DFT-r2SCAN predicts that a sheet of WPI (isotropic in-plane strain of -1.5%) (remark: without LO-TO splitting) has a highest optical phonon frequency at Γ of 307 cm^-1.
DFT-PBEsol predicts that CuCrS2 (R3m) (+3% biaxial strain in the (0001) plane) (remark: without LO-TO splitting) has a highest optical phonon frequency at Γ of 395 cm^-1.
MACE-MPA-0 (machine-learned potential) predicts that Ti2W2NiCu3 (I4mm) (remark: without LO-TO splitting) has a highest optical phonon frequency at Γ of 245 cm^-1.
DFT-r2SCAN gives rock-salt ScN (No. 225) (under biaxial strain of -3% in the (001) plane) (remark: without LO-TO splitting) a highest optical phonon frequency at Γ of 398 cm^-1. As measured, ScN (Fm-3m) has a highest zone-centre phonon of 340.7 cm⁻¹ (film, spectroscopic ellipsometry).
PET-OMat-S (machine-learned potential) predicts that MoNiSi2 (No. 4) (remark: without LO-TO splitting) has a highest optical phonon frequency at Γ of 423 cm^-1.
DFT-PBE gives hcp Sc (under 4.5 GPa pressure) (remark: without LO-TO splitting) a highest optical phonon frequency at Γ of 255 cm^-1. Experiment gives Sc (P63/mmc) at ambient pressure a highest zone-centre phonon of 230.5 cm⁻¹ (inelastic neutron scattering).
PBE+D3(BJ) predicts that P-AuBr (+1.6% biaxial strain in (001), no Poisson relaxation) (remark: without LO-TO splitting) has a highest optical phonon frequency at Γ of 238 cm^-1.
rigid-ion Morse (force field) predicts that t-ZrO2 (under uniaxial strain of +3% in the [001] direction) (remark: doubtful: this method may have relaxed the cell to another structure than the given one; without LO-TO splitting) has a highest optical phonon frequency at Γ of 719 cm^-1. Experimentally, unstrained ZrO2 (tetragonal, P42/nmc) has a highest zone-centre phonon of 648 cm⁻¹ (powder, Raman spectroscopy).